Computed values

Crystal & Symmetry & System & Method & Remark & Result & experimental value \\
\hline
PbSn$_5$Te$_6$ & P-31m, No. 162 & - & PET-OMat-S (machine-learned potential) & - & compression modulus 35 GPa & - \\
W$_2$InScO$_8$ & P-3m1, No. 164 & - & r2SCAN & - & electron effective mass 1.22 m_0 & - \\
Rb2MoOBr5 & I4mm & - & PBEsol & - & net magnetic moment μ 0.11 Bohr magnetons per atom & - \\
double perovskite TaAlSr$_2$O$_6$ & Fm-3m, No. 225 & under uniaxial strain of -2.4% in the [001] direction & HSE06 & - & cell volume per atom 11.6 Å³ per atom & - \\
ZrHfSe$_2$Te$_2$ & P-3m1, No. 164 & biaxially strained by +1% in the (0001) plane & rVV10 & - & calculated energy band gap 0.00 eV & - \\
GaCu$_4$Hf & F-43m, No. 216 & - & MACE-MPA-0 (machine-learned potential) & - & Hill shear modulus 37.80 GPa; VRH-averaged elastic modulus E 103.1 GPa; second-order elastic constant C$_{11}$ 157.0 GPa; second-order elastic constant C$_{12}$ 110.9 GPa; second-order elastic constant C$_{44}$ 52.72 GPa; polycrystalline Poisson's ratio ν (Hill average) 0.364 & - \\
L12 SnPt$_3$ & - & - & LDA & - & cell volume per atom 15.9 Å³ per atom & volume 16.00 Å³/atom (diffraction) \\
chalcostibite CuSbS$_2$ & - & biaxially strained by -0.8% in the (001) plane & PET-OMat-S+D3(BJ) (machine-learned potential) & - & strain energy 0.790 meV/atom; half-trace of the in-plane stress tensor (compression negative) -0.795 GPa & - \\
B$_2$PSb & R3m, No. 160 & - & r2SCAN & - & second-order elastic constant C$_{33}$ 327.5 GPa; second-order elastic constant C$_{44}$ 104.5 GPa; polycrystalline Poisson's ratio ν (Hill average) 0.155; theoretical Vickers hardness (H$_v$, empirical model) 17.37 GPa; speed of sound (longitudinal, polycrystalline) 7.596 km s⁻¹; speed of sound (shear waves, polycrystal) 4.856 km s⁻¹ & - \\
InHg$_2$AgSeS$_3$ & Cm, No. 8 & - & r2SCAN+SOC & - & ΔH$_{mix}$ relative to AgHg$_2$InS$_4$ (I-42m) and AgHg$_2$InSe$_4$ (I-42m) 1.957 meV/atom & - \\
Fe & Fm-3m, No. 225 & under 7.5 GPa pressure & PET-OMAD-S (machine-learned potential) & - & speed of sound (longitudinal, polycrystalline) 8.067 km s⁻¹; speed of sound (shear waves, polycrystal) 4.744 km s⁻¹; θ$_D$ from the mean sound velocity 735.9 K & Fe (Im-3m) at ambient pressure: longitudinal speed of sound 5900 m/s (typical value); Fe (phase not stated) at ambient pressure: transverse speed of sound 3240 m/s (Armco iron (commercially pure)), Debye temperature 453 K (32 to 95 K, calorimetric, fit over the temperature range) \\
FeMn$_3$ & Pm-3m, No. 221 & - & RPA@r2SCAN & doubtful & alloy formation energy referenced to the Fm-3m phases of iron and manganese -0.359 meV/atom & - \\
3R-MoSe$_2$ & - & biaxially strained by +2.4% in the (0001) plane & DD-RSH-CAM & - & calculated E$_g$ (direct) 1.596 eV & unstrained MoSe2 (P63/mmc): smallest direct gap 1.47 eV (single crystal, optical absorption) \\
Mg$_2$Sr$_3$BaSb$_4$ & Cm, No. 8 & - & PBEsol & doubtful & low-frequency dielectric constant 16.3 & - \\
TlHg$_2$LiSe$_3$S & Cm, No. 8 & - & r2SCAN & - & harmonic average of the effective mass of holes over crystal directions 0.200 m_0; maximum zone-centre vibrational frequency of the computational cell 365.7 cm^-1; ΔH$_{mix}$ relative to LiHg$_2$TlS$_4$ (I-42m) and LiHg$_2$TlSe$_4$ (I-42m) 1.200 meV/atom & - \\
TmAgSe2 & P-421m & - & MACE-MPA-0 (machine-learned potential) & - & E$_{form}$ -1.21 eV/atom & - \\
MgCdHg2Se4 & I-42m & +1.6% uniaxial strain along [100], other dimensions held & evGW0@r2SCAN & - & calculated energy band gap 0.92 eV & - \\
VWGe & P-62m & - & HSE03 & - & electronic DOS in a window of about ±0.2 eV centered on the Fermi energy 0.352 states/eV per atom & - \\
TiTa$_4$C$_2$N$_3$ & P3m1, No. 156 & - & PBEsol+SOC & - & net magnetic moment μ 0.06 Bohr magnetons per atom & - \\
Mg4GeSn & R-3m & - & mTASK & - & calculated energy band gap 0.63 eV & - \\
AgAuZr$_2$ & P4mm, No. 99 & - & RPA@r2SCAN & - & E$_{form}$ -0.35 eV/atom & - \\
Zn$_2$MgGe$_3$ & Cmmm, No. 65 & - & PET-OMat-S (machine-learned potential) & doubtful: it relaxed to a cell whose proportions differ from the given one's by over 8% & lowest ω$_{opt}$(Γ) (< 0 if imaginary) 10.22 cm^-1 & - \\
ScBiO4 & P2/c & - & PBEsol & - & compression modulus 142 GPa & - \\
Sr$_4$B$_2$O$_6$BrCl & P3m1, No. 156 & - & MACE-MPA-0+D3(BJ) (machine-learned potential) & without LO-TO splitting & ω$_{max}$(Γ) 1214 cm^-1 & - \\